{"compound": "Y2BC2", "space_group": "I4/mmm", "system": "(001) surface", "method": "DFT-PBEsol", "work function [eV]": 3.0}
{"compound": "SbTe", "space_group": "Fm3̄m", "method": "r²SCAN+rVV10", "density [g/cm³]": 6.73, "energy above competing phases [meV/atom]": 139, "cohesive energy [eV/atom]": 2.62, "states at Fermi level [per eV per atom]": 0.59}
{"compound": "BiScTe₃", "space_group": "R3m", "method": "r²SCAN+rVV10", "magnetic moment [μB per atom]": 0.0}
{"compound": "Ruddlesden-Popper Sr2TiO4", "space_group": "I4/mmm", "method": "r²SCAN+rVV10", "formation energy [eV per atom]": -3.4, "expt.": "formation enthalpy = -2288 kJ/mol (298 K, Kubaschewski's thermochemical tables)"}
{"compound": "AlN₈Ti₇", "space_group": "Fm3̄m", "method": "r²SCAN+DMFT at 600 K with no U on the anions, paramagnetic, from the conductivity under 0.5 eV", "plasma energy of the conductivity under 0.5 eV by DMFT [eV]": 6.19}
{"compound": "Au₄Cd₄K₅", "space_group": "I4/m", "method": "DFT-r2SCAN", "density [g/cm³]": 6.08, "energy above competing phases [meV/atom]": 46, "cohesive energy [eV/atom]": 1.95, "states at Fermi level [per eV per atom]": 0.32}
{"compound": "ZnSiAsP", "space_group": "I212121", "method": "strained cells' stresses (r²SCAN)", "longitudinal modulus, as AMSET was given it [GPa]": 157}
{"compound": "Rh₃TiZr₂", "space_group": "Immm", "method": "DFT-r2SCAN", "resistivity at 300 K of a square wire 8 nm wide in r2SCAN, with any correction for spin-orbit coupling [μΩ cm]": 24.6, "Drude lifetime of the electrons at 300 K in r2SCAN, with any correction for spin-orbit coupling [fs]": 22.8, "phonon-limited resistivity at 77 K by Ziman's formula in r2SCAN, with any correction for spin-orbit coupling [μΩ cm]": 2.44, "plasma energy in r2SCAN, with any correction for spin-orbit coupling [eV]": 3.71, "rise of the phonon-limited resistivity with temperature at 300 K [% per K]": 0.362, "ratio of the highest to the lowest resistivity by direction in r2SCAN, with any correction for spin-orbit coupling": 3.08}
{"compound": "(101̄) LaN₂ surface", "space_group": "C2/c", "method": "DFT-r2SCAN", "surface energy [J/m²]": 0.8}
{"compound": "cobalt dititanate", "space_group": "Cmcm", "method": "DFT-PBEsol", "bulk modulus [GPa]": 184}
{"compound": "Li4SrP2", "space_group": "R-3m", "method": "HSE06+D3", "magnetic moment [μB per atom]": 0.0}
{"compound": "Cu2Zn", "space_group": "P-3m1", "method": "DFT-r2SCAN", "resistivity at 300 K of a square wire 8 nm wide in r2SCAN, with any correction for spin-orbit coupling [μΩ cm]": 10.2, "Drude lifetime of the electrons at 300 K in r2SCAN, with any correction for spin-orbit coupling [fs]": 19.4, "phonon-limited resistivity at 77 K by Ziman's formula in r2SCAN, with any correction for spin-orbit coupling [μΩ cm]": 0.54, "plasma energy in r2SCAN, with any correction for spin-orbit coupling [eV]": 8.76, "rise of the phonon-limited resistivity with temperature at 300 K in r2SCAN, with any correction for spin-orbit coupling [% per K]": 0.357, "ratio of the highest to the lowest resistivity by direction in r2SCAN, with any correction for spin-orbit coupling": 1.13}
{"compound": "Pd₃Se₈Ta₂", "space_group": "Pbam", "method": "DFT-HSE06", "calculated band gap [eV]": 1.2}
{"compound": "BiK₂Sn", "space_group": "P2₁/m", "method": "DFT-r2SCAN", "magnetic moment [μB per atom]": 0.0}
{"compound": "Ba5Sb2O2", "space_group": "P4/mmm", "method": "r²SCAN+rVV10", "magnetic moment [μB per atom]": 0.0}
{"compound": "chalcopyrite zinc silicon arsenide", "method": "AMSET without the carriers' screening of phonons (r²SCAN's bands fitted to HSE06's, with spin-orbit coupling)", "mobility of electrons at 600 K by AMSET [cm²/(V s)]": 202, "peak power factor with electrons at 600 K by AMSET [μW/(cm K²)]": 65.8, "Seebeck coefficient with 10¹⁹ electrons per cm³ at 600 K by AMSET [μV/K]": -386, "peak figure of merit with electrons at 600 K for an assumed lattice": 1.69, "mobility of electrons at 600 K by AMSET along the second-best axis [cm²/(V s)]": 207, "rate at which polar phonons scatter electrons in the pure crystal at 600 K [per ps]": 21.9}
{"compound": "Li₄Ni₃O₁₆Ti₅", "space_group": "Cm", "method": "r²SCAN+U", "remark": "without LO-TO splitting", "highest zone-center phonon [cm⁻¹]": 787}
{"compound": "Cu₂In₂S₃Se", "space_group": "C2", "method": "r²SCAN+rVV10", "volume [Å³ per atom]": 22}
{"compound": "HoScO3", "space_group": "Pnma", "system": "element: O, site: O1", "method": "BSE on r²SCAN", "depth of the O K edge's first peak under the conduction band by the Bethe-Salpeter equation [eV]": 1.1, "linear dichroism of the O K edge [Mb]": 2.03}
{"compound": "LaThTe6", "space_group": "Amm2", "method": "r²SCAN, from the Fermi surface", "mean plasma frequency [eV]": 5.47}
{"compound": "AlO₉V₃", "space_group": "C2/c", "method": "DFT-r2SCAN", "magnetic moment [μB per atom]": 0.0}
{"compound": "B₂Mo₂Zr", "space_group": "P4/mbm", "system": "spin-orbit: if heavy", "method": "linear response in r²SCAN", "electron-phonon coupling λ": 0.311}
{"compound": "Y4AuTe3", "space_group": "Cmmm", "method": "Boltzmann equation in r²SCAN+rVV10", "remark": "without scattering by electrons; metallic, and in good metals electrons carry most of the heat; the lattice part leaves out scattering by electrons, so may be too high", "ratio of the best direction's lattice thermal conductivity to the worst's at 300 K by the Boltzmann equation in r2SCAN": 1.34, "lattice thermal conductivity in its worst direction at 300 K by the Boltzmann equation in r2SCAN [W/(m K)]": 7.40, "mean lattice thermal conductivity in r2SCAN with dispersion forces at 300 K [W/(m K)]": 8.93}
{"compound": "BiGa₂Te₄", "space_group": "P4/nnc", "method": "DFT-HSE06", "complexity factor of the holes in HSE06": 2.4, "hole mass in HSE06, in the lightest direction [mₑ]": 0.47, "hole mass in HSE06, in the heaviest direction [mₑ]": 2.36, "least vertical distance from the holes' band to the next, near its edge, in HSE06 [eV]": 0.00, "assured complexity factor of the holes in HSE06": 2.4, "assured density-of-states mass of the holes in HSE06 [mₑ]": 1.14}